compound  symmetry  case  expt.  method  result
CsPbBr3  Cmcm, no. 63  (010) in-plane biaxial strain of +3.6%  unstrained CsPbBr3 (Pnma): volume = 39.66 Å³/atom (293 K, diffraction)  PET-MAD-S 1.6 (machine-learned potential)  cell volume per atom 39.2 Å3/atom
NaGaAs  C2/m, no. 12  strained +1.12% in shear between [001] and [010]  -  PBEsol  lowest zone-center optical phonon frequency (negative if imaginary) 77.09 cm^-1
WSi5C6  P3m1  -  -  r2SCAN+SOC  E_f -0.14 eV atom⁻¹
SrZnSi2N4  I-4  -  -  PBEsol  computed band gap Eg 1.88 eV